Crystal  Space group  observed  Method  Theoretical E_g [eV]
InCu₂ScO₄  P3̄m1, No. 164  -  r²SCAN0  3.10
Ga3InN4  Cmmm  In0.25Ga0.75N (alloy, wurtzite, P63mc): band gap 2.71 eV (film, spectroscopic ellipsometry)  TPSS  0.25